Calculations on Hg3Zn5S8 (space group Pm) (+1% axial strain in the [010] direction) with DFT-LDA yield a mean atomic volume of 21 Å^3/atom.

With DFT-LDA, we obtain for Cu2OF2 (space group C2/m) a mean atomic volume of 11 Å^3/atom.

With GGA-PBEsol, we obtain for 3R-CuInO2 a mean atomic volume of 14 Å^3/atom. Experiment gives CuInO2 (R-3m) a volume of 13.60 Å³/atom (diffraction).

Calculations on B20 CoSi (space group P213) with r2SCAN meta-GGA yield a mean atomic volume of 11 Å^3/atom.

With PET-OMat-S (machine-learned potential), we obtain for ScCr2 (space group P63/mmc) a mean atomic volume of 15 Å^3/atom.

Calculations on Li2NbBiO6 (space group R-3) (+0.75% biaxial strain parallel to (0001)) with SevenNet-0 (machine-learned potential) yield a mean atomic volume of 12 Å^3/atom.

Calculations on TaVMoO8 (space group Cm) (under an applied pressure of 2.5 GPa) with r2SCAN meta-GGA yield a mean atomic volume of 13 Å^3/atom.

With r2SCAN meta-GGA, we obtain for Heusler TmCu2In a mean atomic volume of 18 Å^3/atom. When TmCu2In (Fm-3m) is measured, the volume is 17.25 Å³/atom (diffraction).

With GGA-PBEsol, we obtain for Li4Ag2ZnSn (space group R3m) a mean atomic volume of 16 Å^3/atom.

With rev-vdW-DF2, we obtain for W2Se3Te (space group P3m1) a mean atomic volume of 22 Å^3/atom.

Calculations on InAlN2 (space group Pmn21) (at 3 GPa) with GGA-PBE yield a mean atomic volume of 13 Å^3/atom.

Calculations on alpha-MoB2 (space group P6/mmm) with PET-OMat-S (machine-learned potential) yield a mean atomic volume of 9 Å^3/atom. In the lab, it shows a volume of 8.27 Å³/atom (diffraction).

With GGA-PBE, we obtain for CuPt-ordered InGaSb2 (under an applied pressure of 6 GPa) a mean atomic volume of 30 Å^3/atom.

With GGA-PBE, we obtain for ScTaInC (space group P-6m2) (ordered P-6m2 structure with 33% unlike-atom pairs) a mean atomic volume of 17 Å^3/atom.

With vdW-DF2, we obtain for LiTl2InF6 (space group Fm-3m) (+2% axial strain in the [001] direction) a mean atomic volume of 16 Å^3/atom.

With r2SCAN meta-GGA, we obtain for AuCu3-type ScIn3 (space group Pm-3m) a mean atomic volume of 23 Å^3/atom. Experiment gives it a volume of 22.18 Å³/atom (diffraction).

Calculations on NaHSeO4 (space group P2_1/c) (+2.4% axial strain in the [001] direction) with r2SCAN meta-GGA yield a mean atomic volume of 13 Å^3/atom. In the lab, unstrained NaHSeO4 (P21/c) shows a volume of 13.01 Å³/atom (diffraction).

With EAM (force field), we obtain for L10 NiCu (space group P4/mmm) (+1.5% biaxial strain in the (100) plane) a mean atomic volume of 12 Å^3/atom.

With PET-MAD-S 1.6+D3(BJ) (machine-learned potential), we obtain for cassiterite (SnO2) a mean atomic volume of 12 Å^3/atom. Experimentally, it has a volume of 11.91 Å³/atom (diffraction).

Calculations on Cs2AlGaS4 (space group C2) (-1.2% biaxial strain parallel to (001)) with r2SCAN meta-GGA yield a mean atomic volume of 31 Å^3/atom.

With r2SCAN+rVV10, we obtain for Pb3SO6 (space group Cmcm) a mean atomic volume of 17 Å^3/atom. When Pb3SO6 (P21/m) is measured, the volume is 16.23 Å³/atom (diffraction).

Calculations on Ba2TiSnO6 (space group Pmm2) (+2.4% biaxial strain parallel to (100)) with MACE-MPA-0 (machine-learned potential) yield a mean atomic volume of 14 Å^3/atom.

Calculations on Mg6CdZnO8 (space group P4/mmm) (+0.75% biaxial strain in the (001) plane) with PET-MAD-S 1.6 (machine-learned potential) yield a mean atomic volume of 10 Å^3/atom.

With GFN1-xTB (tight binding), we obtain for Ga3AlP2As2 (space group Cm) (-0.75% axial strain in the [001] direction) a mean atomic volume of 23 Å^3/atom.